tetragonal SnV (space group I4/mmm, no. 139) | DFT-r2SCAN | length of lattice vector a: 3.198 Å | lattice parameter c: 14.91 Å | mass density: 7.393 g/cm3 | average nearest-neighbor distance: 2.689 Å
trigonal Cl6Cr (space group P-31m, no. 162) | r²SCAN+D3(BJ) (remark: doubtful) | length of lattice vector a: 5.924 Å
rhombohedral Al3B4N4P3 (space group R3m, no. 160) | r²SCAN+rVV10 | length of lattice vector a: 2.951 Å | lattice parameter c: 59.91 Å | mass density: 3.011 g/cm3 | average nearest-neighbor distance: 1.794 Å
monoclinic In2NbO8Ta (space group P2, no. 3), -1.2% (010) biaxial strain | DFT-PBEsol | length of lattice vector a: 4.787 Å | unit-cell parameter b: 5.878 Å | lattice parameter c: 5.097 Å | mass density: 7.313 g/cm3 | average nearest-neighbor distance: 1.955 Å | shortest Ta nearest-neighbour distance: 1.899 Å
tetragonal BeOsSi (space group I4mm, no. 107) | DFT-r2SCAN | length of lattice vector a: 2.990 Å | lattice parameter c: 7.596 Å | mass density: 11.11 g/cm3 | average nearest-neighbor distance: 2.455 Å
monoclinic Hf4MgN8Zn3 (space group C2, no. 5) | DFT-HSE06 | length of lattice vector a: 6.704 Å | unit-cell parameter b: 9.694 Å | lattice parameter c: 6.704 Å | mass density: 7.977 g/cm3 | average nearest-neighbor distance: 2.054 Å | lattice parameter β (conventional cell): 90.04 deg
tetragonal Cl2NiO2Sr2 (space group I4/mmm, no. 139), FM spin arrangement | DFT-PBEsol | length of lattice vector a: 3.859 Å | lattice parameter c: 15.99 Å | mass density: 4.697 g/cm3 | average nearest-neighbor distance: 2.405 Å; vs expt.: Cl2NiO2Sr2 (I4/mmm): a = 4.039 Å (295 K, synchrotron powder XRD)
BiOF (space group R-3m) | rVV10 | length of lattice vector a: 4.024 Å | lattice parameter c: 20.33 Å | mass density: 8.528 g/cm3 | average nearest-neighbor distance: 2.376 Å; vs expt.: BiOF (zavaritskite, P4/nmm): density = 9 g/cm³ (measured specific gravity)
Cu3PSe4 (space group I-42m) | DFT-PBEsol | length of lattice vector a: 5.465 Å | lattice parameter c: 10.77 Å | mass density: 5.551 g/cm3 | average nearest-neighbor distance: 2.327 Å
monoclinic Se4Te2V3 (space group Cm, no. 8), uniaxial strain ε = -1% along [010] | r²SCAN+D3(BJ) | length of lattice vector a: 13.86 Å | unit-cell parameter b: 3.364 Å | lattice parameter c: 8.795 Å | mass density: 6.302 g/cm3 | average nearest-neighbor distance: 2.468 Å | shortest Te nearest-neighbour distance: 2.549 Å
orthorhombic CMo2NTi2 (space group Imm2, no. 44), -4.5% (100) biaxial strain | DFT-r2SCAN | length of lattice vector a: 4.349 Å | unit-cell parameter b: 4.080 Å | lattice parameter c: 8.120 Å | mass density: 7.230 g/cm3 | average nearest-neighbor distance: 2.023 Å | shortest Ti nearest-neighbour distance: 2.002 Å
tetragonal BaCaCuGe3Zn4 (space group P-4m2, no. 115), -1.5% (001) biaxial strain | DFT-r2SCAN | length of lattice vector a: 4.211 Å | lattice parameter c: 21.89 Å | mass density: 6.160 g/cm3 | average nearest-neighbor distance: 2.661 Å | shortest Zn nearest-neighbour distance: 2.448 Å | longest Zn bond length in the first coordination shell: 2.787 Å
rhombohedral Co8TiY3 (space group R3m, no. 160) | DFT-PBEsol | length of lattice vector a: 4.908 Å | lattice parameter c: 24.03 Å | mass density: 7.810 g/cm3 | average nearest-neighbor distance: 2.554 Å
monoclinic CuInSSe (space group Cc, no. 9) | DFT-r2SCAN | length of lattice vector a: 8.007 Å | unit-cell parameter b: 8.009 Å | lattice parameter c: 6.958 Å | mass density: 5.265 g/cm3 | average nearest-neighbor distance: 2.380 Å
monoclinic C6H7N3OS (space group P2_1/c, no. 14), pressurized to 4 GPa | HSE06+D3 | length of lattice vector a: 10.40 Å | unit-cell parameter b: 5.256 Å | lattice parameter c: 11.54 Å | mass density: 1.789 g/cm3 | average nearest-neighbor distance: 1.143 Å | shortest O nearest-neighbour distance: 1.253 Å
hexagonal Al3Co2W3 (space group P-62m, no. 189), +2.4% (11-20) biaxial strain | DFT-r2SCAN | length of lattice vector a: 7.040 Å | lattice parameter c: 2.785 Å | mass density: 10.70 g/cm3 | average nearest-neighbor distance: 2.566 Å | shortest Co nearest-neighbour distance: 2.532 Å | longest Co bond length in the first coordination shell: 2.785 Å
monoclinic calcium metavanadate (space group C2/m, no. 12), uniaxial strain ε = -1% along [010] | DFT-r2SCAN | length of lattice vector a: 10.14 Å | unit-cell parameter b: 3.606 Å | lattice parameter c: 7.183 Å | mass density: 3.089 g/cm3 | average nearest-neighbor distance: 1.779 Å | shortest Ca nearest-neighbour distance: 2.332 Å; vs expt.: CaV2O6 (C2/m): a = 10.063, b = 3.674, c = 7.04 Å (powder, synchrotron X-ray diffraction, on the paper's own axes)
cubic trisodium nitride (space group Pm-3m, no. 221) | DFT-PBEsol | length of lattice vector a: 4.695 Å | mass density: 1.331 g/cm3 | average nearest-neighbor distance: 2.347 Å; vs expt.: a = 4.725 Å (293 K, diffraction)
CsTlTcFCl5 (space group Imm2) | DFT-r2SCAN | length of lattice vector a: 7.011 Å | unit-cell parameter b: 7.263 Å | lattice parameter c: 9.657 Å | mass density: 4.265 g/cm3 | average nearest-neighbor distance: 2.505 Å
CoNiFeCu (space group Pmm2) | DFT-PBEsol | length of lattice vector a: 2.458 Å | unit-cell parameter b: 8.039 Å | lattice parameter c: 4.370 Å | mass density: 9.116 g/cm3 | average nearest-neighbor distance: 2.447 Å | shortest Cu nearest-neighbour distance: 2.445 Å
triclinic H7N3O2Sn2 (space group P-1, no. 2) | r²SCAN+D3(BJ) (remark: doubtful) | length of lattice vector a: 4.716 Å
Cs4Li3AgTi2Te8 (space group C2), +2% biaxial strain in the (001) plane | DFT-r2SCAN | length of lattice vector a: 13.50 Å | unit-cell parameter b: 13.67 Å | lattice parameter c: 8.145 Å | mass density: 4.317 g/cm3 | average nearest-neighbor distance: 2.954 Å | shortest Te nearest-neighbour distance: 2.622 Å
orthorhombic CdO10V4 (space group Amm2, no. 38), uniaxial strain ε = -0.75% along [001] | DFT-r2SCAN | length of lattice vector a: 11.32 Å | unit-cell parameter b: 3.607 Å | lattice parameter c: 10.75 Å | mass density: 3.603 g/cm3 | average nearest-neighbor distance: 1.757 Å | shortest Cd nearest-neighbour distance: 2.195 Å
monoclinic Co4CuNiPt4 (space group Cm, no. 8), pressurized to 1.5 GPa | DFT-PBEsol | length of lattice vector a: 15.83 Å | unit-cell parameter b: 2.647 Å | lattice parameter c: 6.185 Å | mass density: 15.06 g/cm3 | average nearest-neighbor distance: 2.482 Å | shortest Ni nearest-neighbour distance: 2.522 Å